| formula | symmetry | case | functional | remark | result | experiment |
|---|---|---|---|---|---|---|
| TiNb5B3 | R3 | - | RPA@r2SCAN | - | energy of formation -0.3 eV/atom | - |
| Ge₃Se₂S | Amm2 | (001)-plane biaxial strain: -1.6% | r2SCAN+rVV10 | - | density of states within about 0.2 eV of the Fermi level 0.072 states/eV per atom; energy relative to the unstrained cell 3.457 meV/atom; mean in-plane stress, positive in tension -1.449 GPa | - |
| Se | C2221 | -0.5% uniaxial strain along [100] | GW (G0W0 from PBE) | - | theoretical band gap 1.4 eV | unstrained Se (P3121): band gap 1.8 eV (0 K) |
| K₂ZrTaN₆ | P4/mmm | P4/mmm-ordered, unlike-pair fraction 33% | HSE | - | density of states within about 0.4 eV of the Fermi level 0.800 states/eV per atom | - |
| Ba₄SbO₆ | R3̄c | - | HSE12s+SOC | - | density of states within about 0.4 eV of the Fermi level 0.262 states/eV per atom | - |
| Gd2BiO2 | I4/mmm | -2% biaxial strain in the (001) plane | CHGNet 0.3.0 (machine-learned potential) | - | energy relative to the unstrained cell 9.187 meV/atom; mean in-plane stress, positive in tension -3.513 GPa | - |
| β-dimolybdenum nitride | - | shear strain of +3.6% between the [110] and [001] directions | SCAN | - | theoretical band gap 0.0 eV | unstrained Mo2N (phase not stated): band gap 0 eV (a metal, no gap) |
| Hf₄WMn₅ | P4/mmm | - | PET-OMat-S (machine-learned potential) | - | bulk modulus 160 GPa | - |
| Co₅Ni₃ | Cmmm | uniaxial strain ε = +2.25% along [100] | MEAM (force field) | - | energy relative to the unstrained cell 3.230 meV/atom; uniaxial stress, positive in tension 4.195 GPa | - |
| Co2Ag3Ir3 | Amm2 | - | HSE | - | density of states within about 0.2 eV of the Fermi level 0.384 states/eV per atom; spin polarisation near the Fermi level -32.89 %; largest spin moment on one atom 2.339 μB | - |
| W₃Pd₂ | I4/mmm | - | LDA | doubtful: it includes the strain energy of another functional's geometry | energy of formation 0.1 eV/atom | - |
| YCu₂Sn₂ | P4/nmm | (001)-plane biaxial strain: +2% | rMS-RPBEl | - | theoretical band gap 0.0 eV | - |
| C₁₀H₁₀AuN₂S₈ | P1̄ | - | HSE06+D3(BJ) | - | volume 13 Å³/atom | volume 13.30 Å³/atom (150 K, diffraction) |
| La₂Li₃AlGa₄ | P4̄m2 | - | GGA-PBEsol | - | energy of formation -0.4 eV/atom | - |
| ZnAl4As4Se | R3m | - | vdW-DF | doubtful: it includes the strain energy of another functional's geometry | energy of formation -0.6 eV/atom | - |
| LiZrPdGa | P4̄3m | - | HSE | - | theoretical band gap 0.0 eV | - |
| MgCdTe2 | Amm2 | - | GGA-PBEsol | - | mean electron mass 0.15 m_e | - |
| Fe₂PtCu₂Ni₂ | C2/m | - | EAM (force field) | - | volume 12 Å³/atom | - |
| In₂BiSbO₈ | Immm | - | GGA-PBEsol | - | bulk modulus 160 GPa | - |
| In₂TiFCl₄ | P4/mmm | - | BEEF-vdW | - | net moment 0.1 μB/atom | - |
| Pb₂BeSTe₂ | I4/mmm | pressure: 4.5 GPa | HSE | - | theoretical band gap 1.0 eV | - |
| Cs₂ZnSi | Cmcm | (001)-plane biaxial strain: -3% | HSE | - | mean electron mass 0.48 m_e | - |
| Sc7P3 | P63mc | - | HSE | - | volume 20 Å³/atom | - |
| Gd₃SnN | Pm3̄m | - | GGA-PBEsol | - | energy of formation -1.2 eV/atom | - |